Computed values

According to optB88-vdW, MoWSe₂Te₂ (P6̄m2, No. 187) (remark: without LO-TO splitting) has a highest Γ-point phonon frequency of 280 cm-1.
At the GGA-PBEsol level, ZnMgNF (P6̄m2, No. 187) (-3% isotropic strain within the (0001) plane) (remark: without LO-TO splitting) shows a highest Γ-point phonon frequency of 505 cm-1.
At the GGA-PBE level, Pb₂SrTeO₆ (Fm3̄m, No. 225) (remark: without LO-TO splitting) shows a highest Γ-point phonon frequency of 748 cm-1.
According to LDA, a sheet of HfSe2 (-0.8% biaxial strain in its plane) (remark: without LO-TO splitting) has a highest Γ-point phonon frequency of 232 cm-1.
According to SevenNet-0 (machine-learned potential), NbTa₂C₃ (Immm, No. 71) (remark: without LO-TO splitting) has a highest Γ-point phonon frequency of 533 cm-1.
At the revPBE level, a sheet of VS2 (+3% uniaxial strain in its plane, at right angles to a shortest lattice vector, other dimensions held) (remark: without LO-TO splitting) shows a highest Γ-point phonon frequency of 403 cm-1.
At the GGA-PBE level, Al3SbAs2 (P3m1) (remark: without LO-TO splitting) shows a highest Γ-point phonon frequency of 358 cm-1.
At the PBE+D3(BJ) level, CdCl2 (R-3m) (-0.75% uniaxial strain along [1-100]) (remark: without LO-TO splitting) shows a highest Γ-point phonon frequency of 225 cm-1.
According to GGA-PBE, ZnSiN₂ (R3̄m, No. 166) (remark: without LO-TO splitting) has a highest Γ-point phonon frequency of 704 cm-1.
At the r²SCAN level, AlB2-type ScB₂ (P6/mmm, No. 191) (remark: without LO-TO splitting) shows a highest Γ-point phonon frequency of 759 cm-1.
At the PET-OMat-S (machine-learned potential) level, HfSiC2 (P3m1) (remark: without LO-TO splitting) shows a highest Γ-point phonon frequency of 822 cm-1.
At the PET-OMAD-S (machine-learned potential) level, α′-InAg₃ (Pm3̄m, No. 221) (+1.6% (111) biaxial strain, out-of-plane dimension fixed) (remark: without LO-TO splitting) shows a highest Γ-point phonon frequency of 146 cm-1.
According to PBEsol+D3(BJ), GaBP₂ (P4̄m2, No. 115) (remark: without LO-TO splitting) has a highest Γ-point phonon frequency of 687 cm-1.
According to GGA-PBE, rock-salt TiC (remark: without LO-TO splitting) has a highest Γ-point phonon frequency of 514 cm-1.
At the GGA-PBEsol level, AlGaAsSb (P3m1, No. 156) (remark: without LO-TO splitting) shows a highest Γ-point phonon frequency of 323 cm-1.
According to GGA-PBE, SrPbSn2O6 (P4/mmm) (remark: without LO-TO splitting) has a highest Γ-point phonon frequency of 709 cm-1.
According to GGA-PBEsol, WO₃ (P4/nmm, No. 129) (remark: without LO-TO splitting) has a highest Γ-point phonon frequency of 1044 cm-1.
According to PET-OMat-S (machine-learned potential), ZrMoN₂ (P4/mmm, No. 123) (remark: without LO-TO splitting) has a highest Γ-point phonon frequency of 474 cm-1.
At the SevenNet-0 (machine-learned potential) level, In₂RuLi (Fm3̄m, No. 225) (+3% isotropic strain within the (110) plane) (remark: without LO-TO splitting) shows a highest Γ-point phonon frequency of 264 cm-1.
At the GGA-PBE level, cubic ZnRbF₃ (+0.5% isotropic strain within the (111) plane) (remark: without LO-TO splitting) shows a highest Γ-point phonon frequency of 326 cm-1.
According to SevenNet-l3i5 (machine-learned potential), Bi₂OSCl₂ (P4̄m2, No. 115) (remark: without LO-TO splitting) has a highest Γ-point phonon frequency of 368 cm-1.
When Sb2Te3 (rhombohedral layered tetradymite type, R-3m) at ambient pressure is measured, the highest zone-centre phonon is 165.3 cm⁻¹ (single crystal, 300 K, Raman spectroscopy). According to PBE+D3, Sb₂Te₃ (R3̄m, No. 166) (under 6 GPa) (remark: without LO-TO splitting) has a highest Γ-point phonon frequency of 173 cm-1.
According to WC, CoCuAl2 (P4/mmm) (remark: without LO-TO splitting) has a highest Γ-point phonon frequency of 364 cm-1.
At the GGA-PBEsol level, rock-salt VC (+0.8% isotropic strain within the (001) plane) (remark: without LO-TO splitting) shows a highest Γ-point phonon frequency of 577 cm-1.